Calculated properties

When Cd5Ni2O8 (Immm, No. 71) is calculated with r2SCAN meta-GGA, the formation energy per atom is -1.13 eV per atom.

We ran r²SCAN+U on CsCrF4 (P-1) and found that its maximum on-site magnetic moment is 2.34 μB, its μ_0M is 0.33 T and its energy gain of the FM state over the most stable alternative spin configuration is 0.0 meV per magnetic atom.

We ran r²SCAN+rVV10 on WMo2Te6 (Cm) and found that its V/N is 26.0 Å³/atom.

When NaTl2InF6 (Fm-3m, No. 225) is calculated with time-dependent LDA, the energy of the dominant peak in the electron energy-loss spectrum from time-dependent DFT is 17.5 eV.

We ran r²SCAN+rVV10 on BaTe2 (I4/mcm) and found that its formation energy per atom is -1.43 eV per atom.

We ran r2SCAN meta-GGA on CaNi2Pb (P4mm, No. 99) and found that its formation energy per atom is -0.19 eV per atom.

Measurements on RbAu (Pm-3m) find a volume of 34.64 Å³/atom (diffraction). We ran HSEsol on RbAu (Pm-3m, No. 221) and found that its V/N is 33.5 Å³/atom.

When RbMn2Be2As3 (P4mm) is calculated with r²SCAN+rVV10, the energy relative to the most stable decomposition products is 39 meV per atom.

When PtAu3Sn6 (P3m1, No. 156) is calculated with r2SCAN meta-GGA, the theoretical density is 10.54 g/cm^3, the atomisation energy per atom is 3.74 eV per atom and the density of states at the Fermi energy is 0.333 per eV per atom.

We ran r²SCAN+rVV10 fit to orders, Monte Carlo on CrVAs2O6 (P-31c, No. 163) (transition: Néel) and found that its T_N (fit to magnetic configurations) is 214 K.

We ran HSE06 hybrid DFT on Cs2NiFeO4 (I-4, No. 82) and found that its E_g (HSE06) is 3.00 eV.

We ran r²SCAN+rVV10 on Zn2(OH)4·5H2O (C2, No. 5) and found that its V/N is 7.9 Å³/atom.